Computed values

crystal & symmetry & system & method & remark & result & measured \\
\hline
monoclinic GeSi$_5$ & #5 & - & r²SCAN0 & - & computed largest spacing between adjacent energy levels near the Fermi level 1.873 eV; computed energy gap between occupied and unoccupied states 1.873 eV & - \\
CdI2-type silicon disulfide & - & - & LDA & - & computed largest spacing between adjacent energy levels near the Fermi level 1.236 eV; computed energy gap between occupied and unoccupied states 1.236 eV & - \\
orthorhombic lanthanum tantalate & - & Pt$_{Ta}$ center, 1 of 4 replaced & DD-r²SCANH & doubtful & computed largest spacing between adjacent energy levels near the Fermi level 2.335 eV & - \\
chalcopyrite copper aluminum disulfide & - & Hg$_{Cu}$ center, with 25% mercury & HSE06 & - & computed largest spacing between adjacent energy levels near the Fermi level 1.842 eV; computed energy gap between occupied and unoccupied states 0.000 eV & CuAlS2 (I-42d): band gap = 3.55 eV (as the free exciton's energy, at 10 or 77 K, by photoluminescence, on a single crystal) \\
LuScZrO5 & Cmc21 & neutral Sc vacancy, 32-atom cell & PBEsol & - & computed largest spacing between adjacent energy levels near the Fermi level 3.954 eV; computed energy gap between occupied and unoccupied states 0.000 eV & - \\
CuBC4N4 & P-43m & V substituting for Cu, 1 in 4 & HSE06 & doubtful: the run may have ended in a false, metastable or unconverged electronic or spin state & computed largest spacing between adjacent energy levels near the Fermi level 1.600 eV & - \\
triclinic K$_2$PbSeTe & #2 & Sn$_{Pb}$ center, 1 of 6 replaced & BEEF-vdW & - & computed largest spacing between adjacent energy levels near the Fermi level 1.062 eV; computed energy gap between occupied and unoccupied states 1.062 eV & - \\
monoclinic In$_2$HfSe$_3$ & #11 & V$_{Hf}^{0}$ center, periodic cell with 48 atoms & LDA & - & computed largest spacing between adjacent energy levels near the Fermi level 0.273 eV; computed energy gap between occupied and unoccupied states 0.000 eV & - \\
Gd2Ti2O7 & Fd-3m & - & PBEsol & - & computed largest spacing between adjacent energy levels near the Fermi level 2.752 eV; computed energy gap between occupied and unoccupied states 2.752 eV & band gap = 3.5 eV (cubic pyrochlore) \\
Rb2VF4 & I4/mmm & - & r²SCAN+rVV10 & - & computed largest spacing between adjacent energy levels near the Fermi level 1.806 eV; computed energy gap between occupied and unoccupied states 1.806 eV & - \\
rhombohedral HfSn$_2$Se$_6$ & #148 & Te$_{Se}$ center, 1 of 24 replaced & HSE12 & - & computed largest spacing between adjacent energy levels near the Fermi level 1.121 eV; computed energy gap between occupied and unoccupied states 1.121 eV & - \\
GaAl7As4Sb4 & R3m & - & vdW-DF-cx & - & computed largest spacing between adjacent energy levels near the Fermi level 0.558 eV; computed energy gap between occupied and unoccupied states 0.558 eV & - \\
orthorhombic SrLaAgSeTe$_2$ & #63 & - & r²SCAN+rVV10 & - & computed largest spacing between adjacent energy levels near the Fermi level 1.328 eV; computed energy gap between occupied and unoccupied states 1.328 eV & - \\
beta-silicon nitride & - & Sb$_{Si}$ center, 1 of 12 replaced & HSE03 & doubtful: a hybrid seldom loses a moment, so this one has probably kept a false state from its start & computed largest spacing between adjacent energy levels near the Fermi level 2.741 eV; computed energy gap between occupied and unoccupied states 0.000 eV; total magnetic moment per cell 0.000 μ_B; maximum local spin moment 0.000 μ_B & undoped Si3N4 (amorphous): band gap = 5.0 eV (298 K) \\
rhombohedral Al$_3$B$_2$P$_3$As$_2$ & #160 & V$_{Al}^{0}$ center (next to 4 P), periodic cell with 70 atoms & HSE06 & doubtful & computed largest spacing between adjacent energy levels near the Fermi level 1.072 eV; total magnetic moment per cell 0.500 μ_B; maximum local spin moment 0.087 μ_B & - \\
trigonal BeZnTe$_2$ & #156 & Te$_{Zn}^{0}$ center, periodic cell with 36 atoms & PBEsol & - & computed largest spacing between adjacent energy levels near the Fermi level 0.558 eV; computed energy gap between occupied and unoccupied states 0.558 eV & - \\
NaBiHf2O6 & R3 & neutral Na-on-Hf antisite (site 2 of 2), 40-atom cell & HSE06 & - & computed largest spacing between adjacent energy levels near the Fermi level 2.329 eV; computed energy gap between occupied and unoccupied states 1.239 eV; total magnetic moment per cell 1 μ_B; maximum local spin moment 0.221 μ_B & - \\
La3Cu3Sb4 & I-43d & Ba substituting for La, 1 in 12 & HSE06 & - & computed largest spacing between adjacent energy levels near the Fermi level 0.475 eV; computed energy gap between occupied and unoccupied states 0.000 eV & - \\
monoclinic In$_3$Ga$_2$Al$_3$P$_8$ & #8 & - & HSE06 & - & computed largest spacing between adjacent energy levels near the Fermi level 2.107 eV; computed energy gap between occupied and unoccupied states 2.107 eV & - \\
orthorhombic Cu$_2$HgSiS$_4$ & #31 & - & r²SCAN+D3(BJ)-ATM+SOC & - & computed largest spacing between adjacent energy levels near the Fermi level 0.726 eV; computed energy gap between occupied and unoccupied states 0.726 eV & - \\
CsNaHgTe2 & C2/m & - & LDA & - & computed largest spacing between adjacent energy levels near the Fermi level 1.483 eV; computed energy gap between occupied and unoccupied states 1.483 eV & - \\
tetragonal lead titanate & #99 & - & AK13 & - & computed largest spacing between adjacent energy levels near the Fermi level 2.459 eV; computed energy gap between occupied and unoccupied states 2.459 eV & - \\
monoclinic CuSn$_2$GaO$_4$ & #12 & - & DSH & - & computed largest spacing between adjacent energy levels near the Fermi level 1.776 eV; computed energy gap between occupied and unoccupied states 1.776 eV & - \\
BGaP$_{2}$ & P3m1, no. 156 & Zn-for-B substitution (site 2 of 2), on 1 of 8 sublattice sites & PBEsol+D3(BJ) & - & computed largest spacing between adjacent energy levels near the Fermi level 0.264 eV; computed energy gap between occupied and unoccupied states 0.000 eV & - \\